DFT results

[Boltzmann equation in r2SCAN] Ga2SiS [I-42d]: proportion of κL due to wave-like phonon tunnelling at 300 K (Boltzmann equation, r2SCAN) = 1.51 %, lattice thermal conductivity anisotropy ratio κ_max/κ_min at 300 K (BTE, r2SCAN) = 1.04, lattice thermal conductivity along the least conductive direction at 300 K (BTE, r2SCAN) = 12.84 W/m-K, ⟨Γ/ω⟩ (phonon BTE, r2SCAN, 300 K) = 1.45 %, directionally averaged lattice thermal conductivity κL at 300 K from the r2SCAN phonon BTE = 13.02 W/m-K
[Boltzmann equation in r2SCAN+rVV10] Rb3AuSn4 [Pmmn]: proportion of κL due to wave-like phonon tunnelling at 300 K (Boltzmann equation, r2SCAN) = 12.74 %, lattice thermal conductivity anisotropy ratio κ_max/κ_min at 300 K (BTE, r2SCAN) = 2.54, lattice thermal conductivity along the least conductive direction at 300 K (BTE, r2SCAN) = 0.34 W/m-K, average frequency-normalised phonon broadening at 300 K from r2SCAN including dispersion interactions = 4.9 %, directionally averaged lattice thermal conductivity κL at 300 K from the r2SCAN phonon BTE = 0.53 W/m-K
[Boltzmann equation in r2SCAN] SrLu2O4 [Cmcm]: proportion of κL due to wave-like phonon tunnelling at 300 K (Boltzmann equation, r2SCAN) = 3.70 %, lattice thermal conductivity anisotropy ratio κ_max/κ_min at 300 K (BTE, r2SCAN) = 1.96, lattice thermal conductivity along the least conductive direction at 300 K (BTE, r2SCAN) = 6.34 W/m-K, ⟨Γ/ω⟩ (phonon BTE, r2SCAN, 300 K) = 1.93 %, κl,avg at T = 300 K (r²SCAN) = 8.91 W/m-K
[Boltzmann equation in r2SCAN+rVV10] Ge2SiS6 [C2/c]: proportion of κL due to wave-like phonon tunnelling at 300 K (Boltzmann equation, r2SCAN) = 11.94 %, lattice thermal conductivity anisotropy ratio κ_max/κ_min at 300 K (BTE, r2SCAN) = 1.35, lattice thermal conductivity along the least conductive direction at 300 K (BTE, r2SCAN) = 1.63 W/m-K, ⟨Γ/ω⟩ (phonon BTE, r2SCAN, 300 K) = 1.90 %, directionally averaged lattice thermal conductivity κL at 300 K from the r2SCAN phonon BTE = 1.88 W/m-K
[Boltzmann equation in r2SCAN] Al2GeS [I-42d]: proportion of κL due to wave-like phonon tunnelling at 300 K (Boltzmann equation, r2SCAN) = 1.48 %, lattice thermal conductivity anisotropy ratio κ_max/κ_min at 300 K (BTE, r2SCAN) = 1.06, smallest principal value of the lattice thermal conductivity tensor at 300 K calculated with the r²SCAN functional = 16.38 W/m-K, ⟨Γ/ω⟩ (phonon BTE, r2SCAN, 300 K) = 0.72 %, directionally averaged lattice thermal conductivity κL at 300 K from the r2SCAN phonon BTE = 16.72 W/m-K
[Boltzmann equation in r2SCAN] BaTi5O11 [P21/c]: proportion of κL due to wave-like phonon tunnelling at 300 K (Boltzmann equation, r2SCAN) = 47.64 %, ⟨Γ/ω⟩ (phonon BTE, r2SCAN, 300 K) = 4.82 %
[Boltzmann equation in r2SCAN] NiSi3P4 [I-42m]: proportion of κL due to wave-like phonon tunnelling at 300 K (Boltzmann equation, r2SCAN) = 0.26 %, lattice thermal conductivity anisotropy ratio κ_max/κ_min at 300 K (BTE, r2SCAN) = 1.16, lattice thermal conductivity along the least conductive direction at 300 K (BTE, r2SCAN) = 41.93 W/m-K, ⟨Γ/ω⟩ (phonon BTE, r2SCAN, 300 K) = 0.40 %, κl,avg at T = 300 K (r²SCAN) = 46.4 W/m-K; vs lab value: thermal conductivity = 10 W/(m K) (polycrystal, 300 K, PPMS thermal transport option)
[Boltzmann equation in r2SCAN] KIrSe2 [P-3m1]: proportion of κL due to wave-like phonon tunnelling at 300 K (Boltzmann equation, r2SCAN) = 0.57 %, lattice thermal conductivity anisotropy ratio κ_max/κ_min at 300 K (BTE, r2SCAN) = 5.40, lattice thermal conductivity along the least conductive direction at 300 K (BTE, r2SCAN) = 2.27 W/m-K, ⟨Γ/ω⟩ (phonon BTE, r2SCAN, 300 K) = 0.77 %, κl,avg at T = 300 K (r²SCAN) = 8.93 W/m-K